DFT results

We ran PBE on Ti₃HfSi₂Ge₂ (Pm, monoclinic) and found that its formation enthalpy is -0.66 eV per atom. When VNbTa₂Ti₂Si₁₂ (C2, monoclinic) is calculated with PET-MAD-S 1.6 (machine-learned potential), the bulk modulus B_0 is 155 GPa. When a neutral Se antisite on the Hg site (Se_Hg) (next to 4 Se) in Zn₃Hg₃Se₅Te (P3m1, trigonal) (36-atom supercell) is calculated with PBE, the calculated highest occupied to lowest unoccupied eigenvalue gap is 0.191 eV. We ran r2SCAN on HfZrN2 (P4/mmm) and found that its polycrystalline transverse sound velocity is 3.940 km s⁻¹ and its Debye temperature from elastic constants is 572.6 K. We ran MACE-MPA-0 (machine-learned potential) on a neutral N monovacancy (V_N) (site 2 of 2) in β-niobium subnitride (N-rich case, periodic cell with 27 atoms) and found that its formation energy E_f is 3.29 eV. We ran LDA on Sn₃GeSi₈ (C2, monoclinic) (remark: doubtful: it relaxed to a cell whose proportions differ from the given one's by over 8%) and found that its direction-averaged hole mass m_h (harmonic mean) is 0.175 m₀ and its enthalpy of mixing ΔH_mix from the I-4m2 end members GeSi₂ and SnSi₂ is 7.251 meV/atom. We ran PET-OMAD-S+D3(BJ) (machine-learned potential) on InGaSeTe (R3m) and found that its single-crystal elastic constant C11 is 63.51 GPa, its single-crystal elastic constant C12 is 23.12 GPa, its single-crystal elastic constant C13 is 17.66 GPa, its single-crystal elastic constant C33 is 49.97 GPa and its single-crystal elastic constant C44 is -26.18 GPa. We ran PBE+rVV10L on a neutral N vacancy in ScInN2 (R-3m) (28-atom cell) and found that its calculated widest band gap in the vicinity of the Fermi level is 1.489 eV and its calculated highest occupied to lowest unoccupied eigenvalue gap is 0.000 eV. When a neutral Hg monovacancy (V_Hg) in SnHgCO (R3m, rhombohedral) (64-atom supercell) is calculated with PBE+D3(BJ) (remark: doubtful: the moment doesn't fit the electron count, so bands are partly filled on this k-mesh), the total magnetic moment per cell is 1.164 μ_B and the maximum site-projected spin moment is 0.398 μ_B. When Tl₂Na₈ClF₇Br₂ (Pm, monoclinic) is calculated with PBEsol, the mean interatomic distance between chlorine and its 6 nearest neighbouring atoms is 2.933 angstrom and the mean interatomic distance between fluorine and its 6 nearest neighbouring atoms is 2.506 angstrom. We ran PBEsol on SnInAg(11-20) surface (P3m1, trigonal) (thickness t = 5.0 Å) and found that its avg. NN distance r_NN is 2.831 angstrom, its separation of the film's two opposite outermost atomic planes is 3.723 angstrom and its shortest interatomic distance is 2.819 angstrom. We ran r2SCAN on CoIrGeSi (P2₁, monoclinic) and found that its volume is 12.7 Å³ per atom. When CoSnO₃ (cobalt metastannate) (R-3, rhombohedral) is calculated with PBEsol (remark: doubtful), the density of states within about 0.4 eV of the Fermi energy is 0.586 states/eV per atom and the spin polarisation near the Fermi level is -98.32 %. When Sn₂ZrHfO₈ (Pmm2, orthorhombic) is calculated with r2SCAN, the formation enthalpy is -2.57 eV per atom. We ran vdW-DF-cx on Co₅IrMoW (Amm2, orthorhombic) (remark: doubtful: it includes the strain energy of another functional's geometry) and found that its formation enthalpy is -0.16 eV per atom. When a (001) film of OsSe2 (about 9 Å thick, with S for the outermost Se) is calculated with PBEsol, the electron affinity is 4.72 eV. We ran PBEsol+D3 on KCsS₃ (Cmc2₁, orthorhombic) (remark: doubtful) and found that its direction-averaged hole mass m_h (harmonic mean) is 2.370 m₀. We ran MACE-MPA-0 (machine-learned potential) on a Pb dopant on a Ga site (Pb_Ga) in AlGaN₂ (R3m, rhombohedral) (1-in-7 replacement) and found that its substitution energy is 3.68 eV. When Al₃Ga₂InSb₆ (C2, monoclinic) is calculated with PBE, the direction-averaged hole mass m_h (harmonic mean) is 0.065 m₀ and the enthalpy of mixing ΔH_mix from the P-4m2 end members GaAlSb₂ and InAlSb₂ is 0.901 meV/atom. When Ni2Cu5 (C2/m) is calculated with r2SCAN, the volume is 11.1 Å³ per atom. When BiSbSeTe₂ (C2/m, monoclinic) is calculated with PET-OMat-S+D3(BJ) (machine-learned potential), the volume is 30.8 Å³ per atom. When the (010) surface of ZrNb2 (Fmmm) (14.8 Å film) is calculated with PW91, the electronic DOS g(E_F) is 1.601 states/eV per atom. When a two-dimensional structure of β-indium(II) selenide (P6₃/mmc, hexagonal) (2L) is calculated with HSEsol, the calculated E_g is 1.77 eV. When InSe (P63/mmc) is measured, the band gap is 1.34 eV (as the energy of the lowest free exciton, at 17 K, by optical absorption, on a single crystal). When In4AlGaSb6 (Pm) is calculated with r2SCAN, the enthalpy of mixing ΔH_mix from the Pm end members In₂GaSb₃ and In₂AlSb₃ is 0.369 meV/atom. When a two-dimensional structure of AgSbBr₄ (P2/m, monoclinic) (2L) is calculated with PBE0@PBE, the calculated E_g is 3.39 eV. When monoclinic KO₃Cl(010) surface (P2₁/m, monoclinic) (thickness t = 11.2 Å) is calculated with r2SCAN, the electron affinity is 1.27 eV. When a F dopant on an O site (F_O) (site 3 of 4) in ScLuSi₂O₇ (C2, monoclinic) (1-in-21 replacement) is calculated with RPBE (remark: doubtful: it includes the strain energy of another functional's geometry), the substitution energy is 2.21 eV. When MgAu2Al (P63/mmc) is calculated with PBE, the volume is 18.4 Å³ per atom. When the (111) surface of C (carbon) (Fd-3m, cubic) (hydrogen-terminated film, 4.1 Å thick) is calculated with r2SCAN, the calculated E_g is 3.49 eV. Experimentally, bulk C (diamond, Fd-3m) has a band gap of 5.5 eV. We ran PBE+D4 on Al₂SrSi₂(11-20) surface (P-3m1, trigonal) (thickness t = 6.3 Å) and found that its density of states within about 0.2 eV of the Fermi energy is 0.249 states/eV per atom. When In3GaSb2N2 (Pm) is calculated with PBEsol, the mass per unit volume is 6.413 g/cm³, the avg. NN distance r_NN is 2.246 angstrom, the a-axis lattice constant is 6.394 angstrom, the unit-cell edge length b is 3.952 angstrom, the length of lattice vector c is 7.029 angstrom and the β angle of the conventional unit cell is 91.82 °. When the (100) surface of WPtPd (Imm2) (5.5 Å film) is calculated with r2SCAN, the E_vac − E_F is 4.91 eV.